Simulation summary

## rhombohedral trinickel disulfide, (10-11) facet, 12.2 Å thick film
GGA-PBEsol results
remark: doubtful: it includes the strain energy of another functional's geometry
surface energy: 0.90 J/m²

## zirconium nitride fluoride (ZrNF) (space group No. 14), (001) facet, 5.3 Å thick film
HSE06@PBE results
calculated smallest direct gap: 2.322 eV

## 3R-Nb2CS2, ultrathin sheet, 3-layer slab
vdW-DF-C09 results
density of states within about 0.2 eV of the Fermi level: 0.302 states/eV per atom

## niobium monocarbide (NbC) (space group No. 139), with +1.6% equibiaxial strain applied parallel to (001)
GGA-PBEsol results
density of states within about 0.4 eV of the Fermi level: 0.377 states/eV per atom

## A15 triniobium tin, antimony on the tin site (Sb_Sn), 25% Sb-doped
GGA-PBE results
lattice constant a: 5.310 Å
mean distance from the doped site to its 12 nearest neighbours: 2.954 Å
change in volume per atom: -0.338 %

## ordered SnS0.5Se1.5 (space group No. 10), bromine on the sulfur site (Br_S), 1 of 4 replaced
PBE+D3(BJ) results
substitution energy: -0.39 eV

## AlGa3In2As6 (space group No. 8)
GGA-PBE results
remark: doubtful: it includes the strain energy of another functional's geometry
formation energy: -0.29 eV per atom

## SnCu3, (0001) slab, ~8 Å thick, outermost Sn replaced by Ir
r²SCAN results
work function: 4.92 eV

## LuMg2B6 (space group No. 65)
GGA-PBEsol results
lattice constant a: 3.127 Å
lattice constant b: 16.09 Å
lattice constant c: 3.583 Å
density: 5.312 g/cm³
mean distance to the nearest neighbour: 2.024 Å
mean distance from Mg to its 12 nearest neighbours: 2.529 Å

## YOCl (space group P4/nmm), neutral O vacancy, 24-atom cell
DFT-LDA results
calculated widest gap near the Fermi level: 3.176 eV
calculated gap between filled and empty levels: 1.664 eV

## indium (In) (space group No. 225), (111) facet, 8.3 Å thick film
GGA-PBE results
work function: 3.82 eV
expt.: In (tetragonal, I4/mmm): work function = 4.12 eV

## HgY (space group No. 221), neutral oxygen at an interstitial site (O_i), supercell size: 32 atoms
GGA-PBEsol results
density of states within about 0.4 eV of the Fermi level: 0.833 states/eV per atom

## sodium bismuth sulfide (NaBiS2) (space group No. 166), (11-20) facet, 8.1 Å thick film
revPBE+D3(BJ) results
ionization energy: 4.65 eV

## ordered MoS1.25Se0.75 (space group No. 6), neutral hydrogen at an interstitial site (H_i), supercell size: 24 atoms
vdW-DF-cx results
calculated widest gap near the Fermi level: 0.426 eV
calculated gap between filled and empty levels: 0.000 eV

## cinnabar-type mercury selenide, (10-10) facet, 6.2 Å thick film
HSE06@PBE results
ionization energy: 6.01 eV
expt.: HgSe (F-43m): ionisation energy = 5.8 eV (photoelectric threshold)

## ordered Sc0.75Al0.25N (space group No. 123), neutral oxygen at an interstitial site (O_i), supercell size: 32 atoms
HSEsol results
calculated widest gap near the Fermi level: 1.124 eV
calculated gap between filled and empty levels: 1.124 eV

## ZrHfCN (space group No. 160), (11-20) facet, 8.1 Å thick film
GGA-PBEsol results
mean distance to the nearest neighbour: 2.182 Å
distance between the film's outermost nuclei: 6.455 Å
shortest distance between two atoms: 2.112 Å

## WCu2S2Se2 (space group No. 42)
rSCAN results
remark: doubtful: it includes the strain energy of another functional's geometry
formation energy: -0.47 eV per atom

## BiTlSSe (space group No. 12)
SevenNet-l3i5 (machine-learned potential) results
lowest optical phonon at the zone centre (negative if imaginary): 32.54 cm⁻¹

## AlInAsSb (space group No. 156)
PET-MAD-S 1.6 (machine-learned potential) results
volume: 28.9 Å³ per atom

## GaAl2N3 (space group R3), neutral Al vacancy (site 1 of 2), 48-atom cell
GGA-PBE results
calculated widest gap near the Fermi level: 2.381 eV
calculated gap between filled and empty levels: 0.655 eV
expt.: GaAl2N3 (alloy, P63mc): band gap = 4.87 eV (film, optical transmittance and reflectance)

## rutile HfO2 (space group P42/mnm), (001) surface, 8.0 Å film
HSE03 results
electron affinity: 1.85 eV
expt.: HfO2 (phase not stated): electron affinity = 2.5 eV

## KMo3Se3 (space group P63/m), neutral Mo vacancy, 28-atom cell, from the pure elements
r2SCAN+D3(BJ)-ATM results
remark: doubtful
formation energy: 2.33 eV

## Hg2Mg2SeTe3 (space group No. 6)
PET-OMAD-S (machine-learned potential) results
formation energy: -0.50 eV per atom